First-principles data

With PET-OMat-S (machine-learned potential), we obtain for HfMgAl2 in P4/mmm a shear modulus (Hill average) of 64.58 GPa, a Young's modulus (Hill average) of 156.0 GPa, an elastic constant C11 of 157.5 GPa, an elastic constant C12 of 47.80 GPa, an elastic constant C13 of 55.18 GPa and an elastic constant C33 of 170.8 GPa.
Calculations on B2 AlNi in Pm-3m, #221 with PET-OMAD-S (machine-learned potential) yield a shear modulus (Hill average) of 61.54 GPa, a Young's modulus (Hill average) of 163.1 GPa, an elastic constant C11 of 187.7 GPa, an elastic constant C12 of 139.6 GPa, an elastic constant C44 of 113.2 GPa and a Poisson's ratio (Hill average) of 0.325. Experimentally, it has a shear modulus of 71.5 GPa (polycrystal, 295 K), a Young's modulus of 206 GPa (B2), a C11 of 212 GPa, a C12 of 135.4 GPa (single crystal), a C44 of 112 GPa (B2, single crystal, 298 K) and a Poisson's ratio of 0.307.